Computed values

Within r²SCAN+D3(BJ), C2H3AuClN in P21/m (at 0.5 GPa) is found to have a calculated smallest direct gap of 3.788 eV.
Cu4Zr6ScY in Amm2 was studied in r²SCAN+D3(BJ)-ATM, where its density of states within about 0.4 eV of the Fermi level equals 0.895 states/eV per atom.
Within PBEsol, AlInGa2PSb3 in P1 (P1 order with 50% unlike pairs) is found to have a density of 5.045 g/cm³, a mean distance to the nearest neighbour of 2.540 Å, a lattice constant a of 8.575 Å, a lattice constant b of 8.592 Å and a lattice constant c of 11.32 Å.
SiS2 in P63/mmc was studied in HSE12s, where its calculated smallest direct gap equals 1.248 eV.
C5H12Cl2N2Pd in P212121 was studied in r²SCAN+rVV10, where its volume equals 10 Å³/atom. As measured, it has a volume of 10.13 Å³/atom (150 K, diffraction).
Sr2Cu3GaSn4 in P-4m2 was studied in r²SCAN, where its density equals 6.647 g/cm³, its mean distance to the nearest neighbour equals 2.803 Å, its lattice constant a equals 4.506 Å, its lattice constant c equals 11.20 Å and its mean distance from the Cu site to its first shell of neighbours equals 2.690 Å.
MnCrVGe in F-43m (-2.4% axial strain in the [110] direction) was studied in PBEsol (remark: doubtful), where its density of states within about 0.2 eV of the Fermi level equals 0.809 states/eV per atom, its mean Fermi velocity equals 1.999 10⁵ m/s, its spin polarisation near the Fermi level equals -66.57 %, its largest spin moment on one atom equals 1.317 μB, its magnetocrystalline anisotropy (positive for an easy axis) equals -0.004 meV/atom and its magnetocrystalline anisotropy per volume (positive for an easy axis) equals -0.057 MJ/m³.
HgMgLi2N2 in R3m was studied in r²SCAN, where its formation energy equals -0.3 eV/atom.
Within PBEsol, Au2Li in Fd-3m is found to have a lowest optical phonon at the zone centre (negative if imaginary) of 33.68 cm⁻¹.
Within PBEsol, GaNaSb in C2/m is found to have a formation energy of -0.3 eV/atom.
Al5P2AsSb2 in P1 was studied in r²SCAN, where its hole mass (harmonic mean over directions) equals 0.351 m_e and its energy relative to the Imm2 order equals -9.893 meV/atom.
Within r²SCAN, Co5AlMo2 in Amm2 (remark: doubtful) is found to have a density of states within about 0.2 eV of the Fermi level of 0.680 states/eV per atom, a spin polarisation near the Fermi level of 19.85 % and a largest spin moment on one atom of 1.111 μB.
Al3Nb4 in I4/mmm was studied in r²SCAN, where its volume equals 17 Å³/atom.
Within PBEsol+D3, C6H12N2S4 in P-1 is found to have a mean electron effective mass of 0.65 m_e.
Within HISS, NiPdFePt in P2/m is found to have a net magnetic moment of 1.2 μB/atom.
Within r²SCAN, Pd4BaO8 in R-3m is found to have a formation energy of -0.8 eV/atom.